First-principles data

Compound; Symmetry; Case; Theory; Result; measured
(11-20)-oriented rhombohedral AlBiO3 surface; R3c; 8.0 Å thick; PBEsol; computed lowest direct band-gap energy E_dir 2.244 eV; -
tetragonal Co2CeSi2; I4/mmm; -; PET-OMat-S (machine-learned potential); volume 15.2 A^3/atom; volume 15.34 Å³/atom (diffraction)